First-principles data

mBJ gives cristobalite-type BPO4 [I-4] (+1.6% biaxial strain in the (001) plane) (remark: doubtful) a hole mass (harmonic mean over directions) of 5.080 m_e.
DFT-r2SCAN gives ordered Ta0.5Nb0.5O2 [No. 47] (-1.2% [010] uniaxial strain) a volume of 11.7 Å³/atom.
DFT-PBEsol gives Ca3GeSe4 [No. 47] a calculated smallest direct gap of 1.393 eV.
MACE-MPA-0 (machine-learned potential) gives LiZnN [No. 216] a volume of 9.8 Å³/atom. Experimentally, LiZnN (F-43m) has a volume of 9.67 Å³/atom (diffraction).
DFT-PBEsol gives CdZnSn2O6 [R3] (R3 order with 100% unlike pairs) an energy relative to the R3 order with 46% unlike pairs of 5.149 meV/atom.
PET-MAD-S 1.6 (machine-learned potential) gives CaPbAl4Te8 [No. 89] a bulk modulus of 28 GPa.
PBE+D4 predicts that Cs2LiSbI6 [No. 225] ((001)-plane biaxial strain: -1.5%) (remark: doubtful) has a hole mass (harmonic mean over directions) of 0.839 m_e.
PBE+D3(BJ) predicts that VPbSSe3 [P3m1] has a volume of 22.1 Å³/atom.